Computed values

HfRhSi in P-62m by PBEsol → density of states N(E) averaged over approximately E$_{F}$ ± 0.4 eV 0.543 states/eV per atom
CoWMo$_{2}$Si$_{8}$ in Immm, orthorhombic by PBEsol → average volume per atom 13 Å³/atom
MoSeTe in P$\bar{3}$m1, trigonal, 2D form, 3L by PBE+D2 → cleavage energy E$_{cl}$ 0.5 J m⁻²
L12 PtNi$_{3}$ in Pm$\bar{3}$m, cubic by PBE → density of states N(E) averaged over approximately E$_{F}$ ± 0.2 eV 1.596 states/eV per atom, spin polarisation near the Fermi level -69.61 %, largest local magnetic moment (spin contribution) 0.696 μ_B
defect chalcopyrite zinc aluminum selenide by PBE → average volume per atom 25 Å³/atom; vs experiment: volume = 23.58 Å³/atom (diffraction)
α-tantalum hemicarbide (10$\bar{1}$0) in P$\bar{3}$m1, trigonal, 13.4 Å slab by PBEsol → density of states N(E) averaged over approximately E$_{F}$ ± 0.2 eV 0.638 states/eV per atom
ordered Zr$_{0.5}$Ti$_{0.5}$Si (010) in Pmn2$_{1}$, orthorhombic, 13.5 Å slab by PW91 → work function φ 2.7 eV
YIn$_{2}$Cu$_{3}$O$_{6}$ in C2/m, monoclinic by PBEsol → calculated E$_{gap}$ 1.1 eV
Ni$_{3}$Zn$_{2}$Al in P4/mmm, tetragonal by MACE-MPA-0 (machine-learned potential) (remark: without LO-TO splitting) → top zone-centre optical mode 300 cm^-1
Cd2PCl in P3m1, sheet, 3 layers by r2SCAN+D3(BJ) (remark: doubtful) → work function φ 4.5 eV
Fe$_{2}$CoPt$_{2}$Ni$_{3}$ in C2/m, monoclinic, $\mathrm{Zn_{Fe}}$ center (site 1 of 2), x_Zn = 12.5% by r2SCAN+rVV10 → density of states N(E) averaged over approximately E$_{F}$ ± 0.4 eV 0.564 states/eV per atom, spin polarisation near the Fermi level -49.31 %, net spin magnetization integrated over the cell 41.06 μ_B, largest local magnetic moment (spin contribution) 3.297 μ_B
hcp terbium (0001), 5.8 Å slab by MACE-MPA-0 (machine-learned potential) (remark: not the ground state) → surface energy per unit area 0.8 J m⁻²